Simulation summary

Crystal	Symmetry	Theory	Remark	Result	lab value
CaBi2O4	No. 160	r²SCAN	-	shortest Bi–O bond length 2.19 Å; shortest Ca–O bond length 2.32 Å	-
Sr3IrO6	No. 1	r²SCAN	-	stiffness matrix element C45 0.1 GPa; stiffness matrix element C46 -3.4 GPa; stiffness matrix element C56 -1.2 GPa	-
Li3Cr2ZrS6	No. 12	r²SCAN	-	formation enthalpy -1.42 eV/atom	-
BaSnSb	P-6m2	r²SCAN+rVV10	-	ε_2 at 3 eV excluding the intraband (Drude) term 10; ε_2 at 5 eV excluding the intraband (Drude) term 5.9	-
Ca2Pd4InSn3	No. 115	r²SCAN	metallic, and in good metals electrons carry most of the heat	K/μ 5.30; longitudinal acoustic velocity 3.80 km/s; speed of sound (transverse waves) 1.47 km/s; Debye sound velocity v_D 1.67 km/s; Debye temperature θ_D 177 K; minimum lattice thermal conductivity κ_min 0.48 W/m-K	-
Y6PSe3S2	No. 12	r²SCAN	-	mean Bader charge on yttrium atoms 1.73 e; mean Bader charge on phosphorus atoms -2.26 e; mean Bader charge on selenium atoms -1.54 e; mean Bader charge on sulfur atoms -1.74 e	-
Pd12Cu6Se	No. 148	r²SCAN	-	4d orbital population per Pd atom (occupied states) 9.4; normalized first moment of the occupied Pd 4d projected density of states about E_F -2.57 eV; 3d orbital population per Cu atom (occupied states) 9.8; normalized first moment of the occupied Cu 3d projected density of states about E_F -2.08 eV; 4p orbital population per Se atom (occupied states) 4.1; normalized first moment of the occupied Se 4p projected density of states about E_F -5.39 eV	-
SrCaPd2	No. 123	r²SCAN	-	formation enthalpy -0.59 eV/atom	-
Cs3Sc3ZrS8	R-3m	r²SCAN+rVV10	-	mean Bader charge on cesium atoms 0.80 e; mean Bader charge on scandium atoms 1.89 e; mean Bader charge on zirconium atoms 2.23 e; mean Bader charge on sulfur atoms -1.29 e	-
LaPtO3	No. 12	HSE06	-	theoretical smallest direct gap 2.47 eV; theoretical band gap including spin-orbit coupling 2.50 eV; theoretical direct gap E_g,dir with spin-orbit coupling included 2.50 eV	-
NiCuSi	P63/mmc	r²SCAN	metallic, and in good metals electrons carry most of the heat	K/μ 3.22; longitudinal acoustic velocity 6.06 km/s; speed of sound (transverse waves) 2.84 km/s; Debye sound velocity v_D 3.20 km/s; Debye temperature θ_D 426 K; minimum lattice thermal conductivity κ_min 1.3 W/m-K	-
V5Si3	I4/mcm	r²SCAN	-	bare intraband plasma frequency ħω_p 2.14 eV; lowest of the three principal unscreened plasma energies 2.07 eV; energy of the lowest plasmon mode 21.56 eV; solar absorptance of an opaque sample 41 %; luminous transmittance of a 10 nm thick film 20 %; hyperbolic bandwidth 0.00 eV	plasma energy 2.9 eV (Drude fit to optical constants)